Experiment gives BiLaOS2 (tetragonal layered, CeOBiS2 type, P4/nmm) a band gap of 1.0 eV (powder, diffuse reflectance). monoclinic BiLaOS2 was studied in HSE06, where its calculated minimum direct band gap equals 1.24 eV.
Hg2BrCl [I4mm] was studied in HSE06, where its calculated minimum direct band gap equals 3.74 eV.
Br6CaInLa [P-6, hexagonal] was studied in HSE06, where its calculated minimum direct band gap equals 3.50 eV.
Within HSE06, Br2Cl2Te [I-42m, tetragonal] is found to have a calculated minimum direct band gap of 3.62 eV.
Within HSE06, BBi3O9Te [P63, hexagonal] is found to have a calculated minimum direct band gap of 4.14 eV and a calculated energy gap including spin-orbit interaction of 3.58 eV.
BiRhZr [F-43m, cubic] was studied in HSE06, where its calculated minimum direct band gap equals 1.82 eV.
Y2MgCBr4 [R-3m] was studied in HSE06, where its calculated minimum direct band gap equals 1.70 eV.
Within HSE06, NaBaAs [F-43m] is found to have a calculated minimum direct band gap of 2.22 eV.
Br2HgMg [R-3m, rhombohedral] was studied in HSE06, where its calculated minimum direct band gap equals 3.29 eV.
Within HSE06+D3, CuScTe2 [P3m1] is found to have a calculated minimum direct band gap of 1.50 eV, a calculated density of 6.11 g cm⁻³ and an E_hull (compound itself excluded from the hull) of 32 meV per atom.
Within HSE06, HgO2Rb2 [I4/mmm, tetragonal] is found to have a calculated minimum direct band gap of 3.64 eV, a calculated density of 5.37 g cm⁻³ and an E_hull (compound itself excluded from the hull) of -230 meV per atom.
C2Li3N3O [R3m, rhombohedral] was studied in HSE06, where its calculated minimum direct band gap equals 4.21 eV and its calculated density equals 1.61 g cm⁻³.
Within HSE06, AlF2NaO3Te [P21/c, monoclinic] is found to have a calculated minimum direct band gap of 5.05 eV.
Within r²SCAN, Al2NO3Sc [R3m, rhombohedral] is found to have a calculated minimum direct band gap of 4.53 eV.
Al2Na2O7Sb2 [P-3m1, trigonal] was studied in HSE06, where its calculated minimum direct band gap equals 4.63 eV.
Within r²SCAN, Rb2MgTiO4 [Cc] is found to have a calculated minimum direct band gap of 4.63 eV.